DFT results

NaBiS$_2$ (R-3m, no. 166), -1.6% biaxial strain in the (0001) plane; PW91 (remark: doubtful); hole effective mass (harmonic mean over directions) 1.166 m_e
BaSe (Fm-3m, no. 225), on the lattice of SrSe; PBE; static relative permittivity 11.6 [experimental value: unstrained BaSe (Fm-3m): static permittivity = 10.7]
Mo$_2$WS$_9$ (P-3m1, no. 164); revPBE; average DOS within approximately ±0.4 eV of the Fermi level 0.679 states/eV per atom
Li$_3$SbNi$_2$O$_6$ (C2/m, no. 12), C2/m order with 67% unlike pairs; HSEsol; total magnetic moment per atom 0.33 μB/atom
CdZn$_3$O$_4$ (C2/m, no. 12); SevenNet-l3i5 (machine-learned potential); modulus of rigidity (Hill average) 41.12 GPa; E$_{Hill}$ 112.3 GPa; Poisson's ratio ν$_H$ in the Hill approximation 0.366; longitudinal sound speed in the polycrystalline material 5.287 km/s; aggregate shear-wave velocity V$_S$ 2.429 km/s; Θ$_D$ (elastic) 365.3 K
SrMgSi (P4/nmm, no. 129); PET-OMAD-S (machine-learned potential); heat of formation -0.43 eV atom⁻¹
Pd (I4/mmm, no. 139); GFN1-xTB (tight binding); structural energy difference ΔE relative to the hcp phase -0.17 meV atom⁻¹
Ag$_4$CrSnO$_6$ (P6$_3$22, no. 182); PBE+U; unit-cell parameter a 5.595 angstrom; lattice parameter c 12.63 angstrom